DFT results

formula & symmetry & case & theory & formation energy from the elements [eV/atom] & experimental value \\
\hline
Ca5Ag3 & I4/mcm & - & DFT-r2SCAN & -0.26 & - \\
2H-CuYO2 & - & - & DFT-r2SCAN & -2.59 & - \\
ZnAg2SiSe4 & No. 82 & - & DFT-HSE06 & -0.51 & - \\
Au3In & Pmmn & - & DFT-r2SCAN & -0.14 & - \\
AgLaTe2 & No. 156 & - & DFT-r2SCAN & -1.19 & - \\
Zn2CdO3 & No. 44 & - & DFT-r2SCAN & -1.46 & - \\
AlZr4C3 & No. 194 & - & DFT-r2SCAN & -0.89 & - \\
ZrSBr & Pmmn & - & rev-vdW-DF2 & -1.62 & - \\
4H-ZnS & - & - & r2SCAN+rVV10 & -0.97 & ZnS (phase not stated): formation enthalpy = -206 kJ/mol (298 K) \\
MnI2·2H2O & No. 12 & - & DFT-r2SCAN & -0.98 & MnI2(H2O)2 (phase not stated): formation enthalpy = -194.5 kcal/mol, or -0.9371 eV/atom (298 K) \\
hexagonal Co2Ge & P63/mmc & - & r2SCAN+rVV10 & 0.04 & - \\
TaAlCa2O6 & No. 14 & - & DFT-r2SCAN & -3.37 & - \\
CrB-type ScSi & No. 63 & - & DFT-r2SCAN & -0.87 & - \\
Tm2MgSe4 & Fd-3m & - & r2SCAN+rVV10 & -1.97 & - \\
ZnSr2AsN & No. 11 & - & DFT-r2SCAN & -1.00 & - \\
Sr4Nb25O40 & P2/m & - & DFT-r2SCAN & -2.67 & - \\
CdSiP2 & No. 122 & - & DFT-HSE06 & -0.27 & formation enthalpy = -108.8 kJ/mol \\
SnZnAsP & No. 24 & - & DFT-r2SCAN & -0.26 & - \\
Re2ThSiC & No. 62 & no spin & DFT-r2SCAN & -0.54 & - \\
Nb2CS MAX phase & - & - & DFT-r2SCAN & -0.94 & - \\
ordered In0.5Ga0.5Bi & No. 122 & - & DFT-PBEsol & 0.06 & - \\
Al2IrSi2 & No. 12 & - & DFT-r2SCAN & -0.41 & - \\
Bi3Ca & No. 221 & - & r2SCAN+rVV10 & -0.42 & - \\
CrScC2 & No. 59 & - & DFT-r2SCAN & -0.37 & - \\
ZrCu2Ba2S5 & No. 12 & - & DFT-HSE06 & -1.63 & - \\
Nb4TiSe2S2 & No. 12 & - & DFT-r2SCAN & -0.98 & - \\
Ag2Zr & No. 139 & - & DFT-r2SCAN & -0.04 & - \\
SnGa4Sb2Se & No. 121 & - & DFT-HSE06 & -0.25 & - \\
Al5Co2Ta & No. 139 & - & DFT-r2SCAN & -0.43 & - \\
TiMn2 & P63/mmc & - & DFT-r2SCAN & -0.13 & formation enthalpy = -86.75 kJ/mol (298 K, drop calorimetry) \\
GeCl & No. 166 & - & r2SCAN+D4 & -0.67 & - \\
antiperovskite Mn3ZnN & Pm-3m & - & DFT-r2SCAN & -0.36 & - \\